{"formula": "perovskite YGaO3", "sg": "Pnma", "xc": "DFT-HSE06", "unit-cell parameter a [Å]": 5.529, "lattice constant b [Å]": 7.539, "cell length c [Å]": 5.249, "density [g/cm3]": 6.272, "mean nearest-neighbour distance [Å]": 2.029, "average distance from Ga to its 6 nearest neighbors [Å]": 1.988}
{"formula": "BeZnTe2", "sg": "P-4m2, #115", "xc": "DFT-r2SCAN", "unit-cell parameter a [Å]": 4.152, "cell length c [Å]": 5.926, "density [g/cm3]": 5.357, "mean nearest-neighbour distance [Å]": 2.517, "d_min(Te–first shell) [Å]": 2.483, "longest Te bond length in the first coordination shell [Å]": 2.622}
{"formula": "Cs2H2TeSe", "sg": "P1, #1", "xc": "DFT-PBEsol", "unit-cell parameter a [Å]": 4.907, "lattice constant b [Å]": 5.817, "cell length c [Å]": 7.609, "density [g/cm3]": 3.719, "mean nearest-neighbour distance [Å]": 2.168, "mean Te NN distance [Å]": 1.678}
{"formula": "ordered In0.2Ga0.8Sb", "sg": "R3m, #160", "case": "pressurized to 4.5 GPa", "xc": "DFT-r2SCAN", "unit-cell parameter a [Å]": 4.285, "cell length c [Å]": 52.67, "density [g/cm3]": 5.962, "mean nearest-neighbour distance [Å]": 2.606, "d_min(Ga–first shell) [Å]": 2.583, "longest Ga bond length in the first coordination shell [Å]": 2.612}
{"formula": "RaAs2O6", "sg": "P-31m, #162", "xc": "DFT-r2SCAN", "unit-cell parameter a [Å]": 4.911, "cell length c [Å]": 6.053, "density [g/cm3]": 6.197, "mean nearest-neighbour distance [Å]": 1.945}
{"formula": "LiCl (lithium chloride)", "sg": "P63mc, #186", "xc": "DFT-HSE06", "unit-cell parameter a [Å]": 3.905, "cell length c [Å]": 6.231, "density [g/cm3]": 1.711, "mean nearest-neighbour distance [Å]": 2.371, "expt.": "LiCl (P63mc): a = 3.852, c = 6.118 Å (film, 223 K, powder X-ray diffraction); LiCl (rock salt, Fm-3m): density = 2.068 g/cm³ (295 K, X-ray density)"}
{"formula": "CaWO4", "sg": "P2/c", "case": "-0.8% biaxial strain in the (100) plane", "xc": "DFT-r2SCAN", "unit-cell parameter a [Å]": 5.192, "lattice constant b [Å]": 5.669, "cell length c [Å]": 5.147, "density [g/cm3]": 6.330, "mean nearest-neighbour distance [Å]": 1.905, "d_min(O–first shell) [Å]": 1.777, "expt.": "unstrained CaWO4 (scheelite, I41/a): density = 6.12 g/cm³ (X-ray density)"}
{"formula": "BaAuSn", "sg": "P-6m2, #187", "xc": "DFT-PBEsol", "unit-cell parameter a [Å]": 4.858, "cell length c [Å]": 4.321, "density [g/cm3]": 8.518, "mean nearest-neighbour distance [Å]": 3.050}
{"formula": "Ag2GaBO4", "sg": "I-4, #82", "case": "+1.5% isotropic strain within the (001) plane", "xc": "DFT-HSE06", "unit-cell parameter a [Å]": 4.968, "cell length c [Å]": 7.368, "density [g/cm3]": 6.580, "mean nearest-neighbour distance [Å]": 1.768, "d_min(Ag–first shell) [Å]": 2.370, "longest Ag bond length in the first coordination shell [Å]": 2.485}
{"formula": "TiWSTe3", "sg": "Cm", "xc": "r²SCAN+rVV10", "unit-cell parameter a [Å]": 6.129, "lattice constant b [Å]": 3.540, "cell length c [Å]": 13.64, "density [g/cm3]": 7.254, "mean nearest-neighbour distance [Å]": 2.636, "average distance from W to its 6 nearest neighbors [Å]": 2.723}
{"formula": "InSbF6", "sg": "C2/m", "xc": "DFT-PBEsol", "unit-cell parameter a [Å]": 10.15, "lattice constant b [Å]": 6.033, "cell length c [Å]": 5.865, "density [g/cm3]": 3.967, "mean nearest-neighbour distance [Å]": 2.100, "lattice parameter β (conventional cell) [deg]": 125.2}
{"formula": "Ga2AlNSb2", "sg": "Imm2, #44", "xc": "DFT-r2SCAN", "unit-cell parameter a [Å]": 3.869, "lattice constant b [Å]": 11.94, "cell length c [Å]": 5.513, "density [g/cm3]": 5.529, "mean nearest-neighbour distance [Å]": 2.203}
{"formula": "ordered Ge0.75Si0.25", "sg": "C2/m, #12", "xc": "DFT-r2SCAN", "unit-cell parameter a [Å]": 13.15, "lattice constant b [Å]": 3.966, "cell length c [Å]": 6.868, "density [g/cm3]": 4.631, "mean nearest-neighbour distance [Å]": 2.402, "lattice parameter β (conventional cell) [deg]": 100.0}
{"formula": "ZrSn2S4Se2", "sg": "P3m1", "xc": "r²SCAN+D3(BJ)", "unit-cell parameter a [Å]": 3.710, "cell length c [Å]": 18.02, "density [g/cm3]": 4.753, "mean nearest-neighbour distance [Å]": 2.600, "d_min(Se–first shell) [Å]": 2.676, "longest Se bond length in the first coordination shell [Å]": 2.690}
{"formula": "ScHfZr3", "sg": "Cm", "case": "+0.8% biaxial strain in the (001) plane", "xc": "DFT-r2SCAN", "unit-cell parameter a [Å]": 10.21, "lattice constant b [Å]": 4.545, "cell length c [Å]": 7.189, "density [g/cm3]": 7.055, "mean nearest-neighbour distance [Å]": 3.176, "d_min(Hf–first shell) [Å]": 3.190}
{"formula": "Ga2AlB2N5", "sg": "Imm2, #44", "case": "pressurized to 6 GPa", "xc": "r²SCAN+rVV10", "unit-cell parameter a [Å]": 2.862, "lattice constant b [Å]": 14.33, "cell length c [Å]": 4.173, "density [g/cm3]": 5.006, "mean nearest-neighbour distance [Å]": 1.678, "d_min(Al–first shell) [Å]": 1.858}
{"formula": "CaZrP2", "sg": "R-3m, #166", "xc": "DFT-r2SCAN", "unit-cell parameter a [Å]": 3.859, "cell length c [Å]": 19.82, "density [g/cm3]": 3.766, "mean nearest-neighbour distance [Å]": 2.727}
{"formula": "Pb3Zn3Te5Se", "sg": "Cm, #8", "xc": "r²SCAN+rVV10", "unit-cell parameter a [Å]": 7.364, "lattice constant b [Å]": 12.75, "cell length c [Å]": 8.807, "density [g/cm3]": 6.413, "mean nearest-neighbour distance [Å]": 2.698, "lattice parameter β (conventional cell) [deg]": 106.1}
{"formula": "Ac2O3 (actinium oxide)", "sg": "P-3m1, #164", "case": "pressurized to 8 GPa", "xc": "DFT-HSE06", "unit-cell parameter a [Å]": 4.031, "cell length c [Å]": 6.032, "density [g/cm3]": 9.820, "mean nearest-neighbour distance [Å]": 2.487, "d_min(O–first shell) [Å]": 2.423, "longest O bond length in the first coordination shell [Å]": 2.741, "expt.": "Ac2O3 (P-3m1) at ambient pressure: density = 9.19 g/cm³ (printed as specific gravity); Ac2O3 (hexagonal, P-3m1) at ambient pressure: a = 4.08, c = 6.3 Å"}
{"formula": "M'-LuTaO4", "sg": "P2/c", "case": "-1.2% biaxial strain in the (100) plane", "xc": "DFT-r2SCAN", "unit-cell parameter a [Å]": 5.090, "lattice constant b [Å]": 5.361, "cell length c [Å]": 5.170, "density [g/cm3]": 9.938, "mean nearest-neighbour distance [Å]": 1.962, "d_min(Ta–first shell) [Å]": 1.867, "expt.": "LuTaO4 (M'-type fergusonite, P2/a, P2/c): a = 5.237, b = 5.424, c = 5.058 Å (ceramic, P2/a setting, powder XRD, on the paper's own axes); unstrained LuTaO4 (phase not stated): density = 9.75 g/cm³"}
{"formula": "ordered Rb1.5K0.5S", "sg": "P-4m2, #115", "xc": "DFT-r2SCAN", "unit-cell parameter a [Å]": 5.435, "cell length c [Å]": 7.685, "density [g/cm3]": 2.630, "mean nearest-neighbour distance [Å]": 3.320, "average distance from Rb to its 4 nearest neighbors [Å]": 3.337}
{"formula": "BAl4As4Sb", "sg": "I-4m2", "xc": "DFT-HSE06", "unit-cell parameter a [Å]": 3.932, "cell length c [Å]": 28.60, "density [g/cm3]": 4.057, "mean nearest-neighbour distance [Å]": 2.401, "d_min(B–first shell) [Å]": 2.259, "longest B bond length in the first coordination shell [Å]": 2.259}
{"formula": "Ba2YZrO6", "sg": "C2/m, #12", "case": "-2.4% isotropic strain within the (001) plane", "xc": "DFT-r2SCAN", "unit-cell parameter a [Å]": 10.27, "lattice constant b [Å]": 5.924, "cell length c [Å]": 6.151, "density [g/cm3]": 5.909, "mean nearest-neighbour distance [Å]": 2.226, "d_min(Zr–first shell) [Å]": 2.084}
{"formula": "AuP", "sg": "Imma, #74", "xc": "DFT-PBEsol", "unit-cell parameter a [Å]": 3.247, "lattice constant b [Å]": 8.971, "cell length c [Å]": 5.534, "density [g/cm3]": 9.391, "mean nearest-neighbour distance [Å]": 2.265}